{"compound": "Al2PAs", "space_group": "P3m1", "system": "+1.5% (0001) biaxial strain", "method": "BLYP", "calculated lowest direct bandgap [eV]": 2.205}
{"compound": "rock-salt MgS", "space_group": "Fm-3m", "method": "WC", "calculated lowest direct bandgap [eV]": 3.622}
{"compound": "CrTeO6", "space_group": "P4mm", "system": "at a pressure of 20 GPa", "method": "SCAN", "calculated lowest direct bandgap [eV]": 0.218}
{"compound": "wurtzite SiC", "system": "starting from the wurtzite structure", "measured": "SiC (3C, F-43m): smallest direct gap = 6.0 eV (298 K)", "method": "rSCAN", "calculated lowest direct bandgap [eV]": 4.495}
{"compound": "ZrGe3O8", "space_group": "C222", "system": "fixed ZrTi3O8 cell", "method": "WC", "calculated lowest direct bandgap [eV]": 1.841}
{"compound": "BeO", "space_group": "P42/mnm", "system": "-2% biaxial strain in the (001) plane", "measured": "unstrained BeO (P63mc): band gap = 10.59 eV (ground-state structure, not zinc-blende)", "method": "DFT (r2SCAN)", "calculated lowest direct bandgap [eV]": 8.376}
{"compound": "NbAlBa2O6", "space_group": "P4/mmm", "system": "fixed Ba2FeNbO6 cell", "method": "HSEsol", "calculated lowest direct bandgap [eV]": 2.146}
{"compound": "ZnSiN2", "space_group": "P3m1", "system": "[0001] axis strained uniaxially by -1%", "method": "GW (G₀W₀@LDA)", "calculated lowest direct bandgap [eV]": 2.056}
{"compound": "WSeTe", "space_group": "R3m", "method": "DFT (PBEsol)", "calculated lowest direct bandgap [eV]": 1.431}
{"compound": "TiCaO2Se", "space_group": "P3m1", "method": "hybrid DFT (HSE06)", "calculated lowest direct bandgap [eV]": 2.281}
{"compound": "Mg2SnZnO4", "space_group": "I4mm", "system": "at 2 GPa", "method": "DFT (PBE)", "calculated lowest direct bandgap [eV]": 2.388}
{"compound": "otavite (CdCO3)", "system": "+1.5% (10-10) biaxial strain", "method": "DFT (PBEsol)", "calculated lowest direct bandgap [eV]": 3.579}
{"compound": "Ge3Si5", "space_group": "Cm", "system": "+3% (100) biaxial strain", "method": "GFN1-xTB (tight binding)", "remark": "doubtful: the gap is so narrow that the bands may be crossed or inverted", "calculated lowest direct bandgap [eV]": 0.181}
{"compound": "stephanite (Ag5SbS4)", "system": "+2% (010) biaxial strain", "measured": "unstrained Ag5SbS4 (stephanite, Cmc21): band gap = 1.62 eV (powder, diffuse reflectance spectroscopy)", "method": "HSE06@PBE", "calculated lowest direct bandgap [eV]": 1.315}
{"compound": "Hf2SSe3", "space_group": "P-3m1", "system": "+2% biaxial strain in the (0001) plane", "measured": "unstrained Hf2SSe3 (alloy, P-3m1): band gap = 1.35 eV (300 K, optical absorption edge)", "method": "PBE+D3(BJ)", "calculated lowest direct bandgap [eV]": 1.251}
{"compound": "Ge3Si3N8", "space_group": "Cc", "system": "+1% biaxial strain in the (100) plane", "method": "DFT (PBE)", "calculated lowest direct bandgap [eV]": 3.063}
{"compound": "In5P3As2", "space_group": "R3m", "system": "at a pressure of 3 GPa", "measured": "In5P3As2 (alloy, F-43m): band gap = 0.93 eV (film, 4 K, photoluminescence)", "method": "PW91", "calculated lowest direct bandgap [eV]": 0.172}
{"compound": "GaSb-I", "system": "-4.5% (111) biaxial strain", "measured": "unstrained GaSb (sphalerite, F-43m): band gap = 0.72 eV (at Γ)", "method": "hybrid DFT (HSE06)", "calculated lowest direct bandgap [eV]": 0.450}
{"compound": "GeS", "system": "sheet, +1.5% uniaxial strain along a shortest lattice vector", "method": "DFT (PBE)", "calculated lowest direct bandgap [eV]": 1.931}
{"compound": "Cd2SSe", "space_group": "P3m1", "system": "+3% (11-20) biaxial strain", "method": "hybrid DFT (HSE06)", "calculated lowest direct bandgap [eV]": 1.151}
{"compound": "InAl2BN4", "space_group": "Cm", "method": "RPBE", "calculated lowest direct bandgap [eV]": 1.956}
{"compound": "Y2GeSiO7", "space_group": "Cm", "system": "+1% (010) biaxial strain", "method": "HSE06@PBE", "calculated lowest direct bandgap [eV]": 6.116}
{"compound": "ScGe2SbTe5", "space_group": "P3m1", "system": "+3% (0001) biaxial strain", "method": "rev-vdW-DF2", "calculated lowest direct bandgap [eV]": 0.364}
{"compound": "MgGeO3", "space_group": "R-3", "system": "fixed MgSiO3 cell", "measured": "unstrained MgGeO3 (Pbca): optical gap = 5.68 eV (polycrystal, 295 K, diffuse reflectance)", "method": "HSE06@PBE", "calculated lowest direct bandgap [eV]": 6.667}